Computed values

| Compound | Space group | Case | Theory | Vacuum work function [eV] | lab value |
|---|---|---|---|---|---|
| BaYIn2(110) surface | P4/mmm, #123 | d_slab = 13.8 Å | GAM | 2.97 | - |
| TiBi2(100) surface | Fddd, #70 | d_slab = 5.7 Å | HSE06 | 4.38 | - |
| PdSe2 | Pa-3 | (001) surface, 6.2 Å film | PBEsol | 5.03 | PdSe2 (puckered pentagonal layered, Pbca): work function 4.88 eV (film, 20 layers, Kelvin probe force microscopy) |
| Ca2Mg3Au2Ga | Cm | (010) surface, 10.9 Å film | PBEsol | 3.37 | - |
| YCuSi(11-20) surface | P-6m2, #187 | d_slab = 4.1 Å | r2SCAN+SOC | 3.63 | - |
| LaNi9In2(100) surface | P4/mbm, #127 | d_slab = 4.1 Å | PBEsol+SOC | 4.70 | - |
| La4CuZn | P4/mmm | (110) surface, 10.5 Å film | PBEsol | 2.98 | - |
| Hf3Ti2In(010) surface | Cmmm, #65 | d_slab = 6.6 Å | PBEsol | 4.03 | - |
| FePtCu2(110) surface | P4mm, #99 | d_slab = 3.8 Å | HSE06 | 4.83 | - |
| V2Ru(10-10) surface | P-3m1, #164 | d_slab = 10.9 Å | r2SCAN+D3(BJ)-ATM+SOC | 4.19 | - |
| MgScCu2 | - | film, in (10-10) orientation,, approximately 11 Å thick, indexed in the unit cell of the ordered structure | HISS+SOC | 3.69 | - |
| Cr8Rh(101) surface | I4/mmm, #139 | d_slab = 10.8 Å | HISS | 3.83 | - |